DFT results

Within HSE, Ga₄P₂AsSb [No. 115] is found to have a calculated bandgap energy of 1.31 eV.

Experiment gives AlN (P63mc) a volume of 10.43 Å³/atom (diffraction). B1 aluminum nitride was studied in SG4, where its mean atomic volume equals 8.2 Å3/atom.

PtNi₄ [No. 87] (-3% uniaxial strain along [110]) was studied in r²SCAN (remark: without LO-TO splitting), where its highest phonon wavenumber at q = 0 (without LO–TO splitting) equals 270 cm^-1.

CoRuAg [I4mm] was studied in BEEF-vdW (remark: doubtful), where its formation energy from the elements equals 0.39 eV atom⁻¹.

In experiments on Sb2SeTe2 (R-3m), the band gap is 0.34 eV (296 K, optical transmission). Within MS2, tetradymite-type Sb₂SeTe₂ [No. 166] (remark: doubtful: the gap is so narrow that the bands may be crossed or inverted) is found to have a calculated direct gap Eg,dir of 0.043 eV.

Ba₂Zn₂Al [No. 12] was studied in SOGGA, where its electronic density of states near the Fermi level (within about 0.4 eV) equals 0.666 states/eV per atom.

K₂BiRuO₆ [No. 225] was studied in TM, where its formation energy from the elements equals -1.21 eV atom⁻¹.

In experiments on CuZr2 (I4/mmm) at ambient pressure, the band gap is 0 eV (a metal, no gap). CuZr₂ [No. 12] (at 5 GPa) was studied in HSE, where its calculated bandgap energy equals 0.00 eV.

Within rVV10, Cd2STe [R-3m] (at 2 GPa) (remark: without LO-TO splitting) is found to have a highest phonon wavenumber at q = 0 (without LO–TO splitting) of 191 cm^-1.

Within GGA-PBEsol, LaYPt₂B₂N₂ [No. 99] is found to have a bulk elastic modulus of 195 GPa.

Within TPSS, CsY₂TlSe₄ [No. 187] (+1% uniaxial strain along [0001]) is found to have an E(ε) − E(0) of 0.540 meV/atom and a uniaxial tensile stress (negative in compression) of 0.600 GPa.

Within GGA-PBEsol, Rb₂Na₂SeTe [No. 99] is found to have an average high-frequency dielectric constant of 4.191, a mean long-wavelength refractive index of 2.047 and a refractive index difference ne − no of -0.018.